Compound; Symmetry; System; Theory; Remark; Result; experiment
cubic CaPb₃; Pm3̄m; -; DFT (r2SCAN); -; "G 19 GPa; Young modulus 51 GPa"; -
orthorhombic FeCoB; Ima2; -; DFT (r2SCAN); -; formation enthalpy -0.23 eV atom⁻¹; -
tetragonal Ba₃CaZr₄O₁₂; I4mm; -; r2SCAN+rVV10; -; incompressibility 153 GPa; -
orthorhombic UTi₃Tc₄; Pmmm; (102) facet; DFT (r2SCAN); -; E_surf 2.44 J/m^2; -
tetragonal LiLa₃Te₄; I4/mmm; -; r2SCAN+rVV10; -; "crystal density 5.89 g cm⁻³; E_compound − E_competing phases 14 meV per atom; atomization energy per atom 4.76 eV atom⁻¹; DOS(EF) 0.46 per eV per atom"; -
tetragonal Al₂BiAs; I4̄2d; -; r2SCAN+rVV10; -; "crystal density 5.23 g cm⁻³; E_compound − E_competing phases 44 meV per atom; atomization energy per atom 3.53 eV atom⁻¹"; -
melilite-type Tm₂Be₂GeO₇; -; -; hybrid DFT (HSE06); 4f levels left out; "calculated direct gap Eg^dir 6.27 eV; calculated energy gap including spin-orbit interaction 6.25 eV"; -
La16Bi16O47S; P1; -; B3LYP; -; calculated bandgap 4.49 eV; -
cubic NiCoCr₄S₈; F4̄3m; -; hybrid DFT (HSE06); -; calculated direct gap Eg^dir 1.77 eV; -
cubic calcium metasilicate perovskite; -; (211) facet; DFT (r2SCAN); -; E_surf 0.95 J/m^2; -
tetragonal CaLa₂Se₄; I4̄2d; -; r2SCAN+rVV10; -; volume 26.2 Å³/atom; -
orthorhombic Cu₁₆Cd₇CoSn₈Te₁₆S₁₆; Fmm2; -; r2SCAN+rVV10; -; formation enthalpy -0.33 eV atom⁻¹; -
monoclinic Ca₅P₈; C2/m; -; the study of doping limits (r2SCAN, against HSE06's band edges); -; "n-type Fermi-level limit below EC -0.23 eV; p-type pinning energy relative to the VBM -0.08 eV; lesser of the p-type doping limit above EV and the n-type doping limit below EC -0.23 eV"; -
orthorhombic Nb₅Cu; Cmmm; -; DFT (r2SCAN); -; magnetic moment per atom 0.00 μ_B/atom; -
hexagonal ErAgGe; P6̄2m; -; DFT (r2SCAN); -; formation enthalpy -0.71 eV atom⁻¹; -
Hf3Ti2Ge3; P63/mcm; -; DFT (r2SCAN); -; "equilibrium crystal shape (ECS) elongation 1; Wulff shape flatness 1; surface area fraction of the dominant form on the equilibrium crystal shape 42 %; weighted surface energy of the Wulff shape 2.037 J/m^2; formation energy E_f of 5 nm NPs -0.529 eV atom⁻¹; equilibrium morphology sphericity 0.95"; -
cubic CaF₂ (calcium fluoride); Fm3̄m; -; r2SCAN+rVV10; -; volume 13.2 Å³/atom; volume = 13.59 Å³/atom (diffraction)
FePd15Cu4; P4/mmm; -; DFT (r2SCAN); -; calculated bandgap 0.00 eV; -
triclinic Fe₁₃O₁₅; P1̄; -; r2SCAN+U; -; "highest magnetic moment on any atom 3.95 Bohr magnetons; saturation magnetisation μ_0M_s 0.00 T; energy gain of the FM state over the most stable alternative spin configuration -65 meV per magnetic atom"; -
monoclinic dysprosia; C2/m; H interstitial defect; the study of a defect (r2SCAN, against HSE06's band edges); -; ΔEf of the defect at midgap under optimal growth conditions for its formation 1.22 eV; -
orthorhombic RuGe₂; Cmce; -; DFT (r2SCAN); -; "weighted surface energy of the Wulff shape 1.07 J/m^2; surface area fraction of the dominant form on the equilibrium crystal shape 47 %; Wulff shape flatness 1.05; equilibrium crystal shape (ECS) elongation 1.05; equilibrium morphology sphericity 0.88; formation energy E_f of 5 nm NPs -0.006 eV atom⁻¹"; -
Fe3Pt7; C2/m; -; DFT (r2SCAN); -; "G 74 GPa; Young modulus 200 GPa"; -
rhombohedral Pb₂TeS; R3̄m; -; DFT (r2SCAN); -; magnetic moment per atom 0.00 μ_B/atom; -
ZnSnO2; C2/m; -; DFT (r2SCAN); -; incompressibility 48 GPa; -
tetragonal BaAg₃Si; P4/nmm; -; DFT (r2SCAN); -; formation enthalpy -0.23 eV atom⁻¹; -
BiInTe; P-3m1; -; HSE06 with spin-orbit coupling; -; SOC-induced band gap narrowing (HSE06) 0.00 eV; -
Fe5Ge; P-3m1; (10-12) surface; r2SCAN+rVV10; -; E_surf 2.47 J/m^2; -
MgZn2-type ZrTc₂; -; (101̄2) facet; DFT (r2SCAN); -; vacuum work function 3.95 eV; -
tetragonal Nb₅Si₂As; I4/mcm; (102) facet; DFT (r2SCAN); -; E_surf 2.21 J/m^2; -
tetragonal LaAuSb₂; P4/nmm; (111) facet; r2SCAN+rVV10; -; E_surf 0.92 J/m^2; -
orthorhombic CsPbIBr₂ (cesium lead iodide dibromide); Pnma; -; r2SCAN+rVV10; -; formation enthalpy -1.38 eV atom⁻¹; -
orthorhombic CrW₁₂Mo₁₁O₄₈; Cmmm; -; r2SCAN+U; -; formation enthalpy -2.12 eV atom⁻¹; -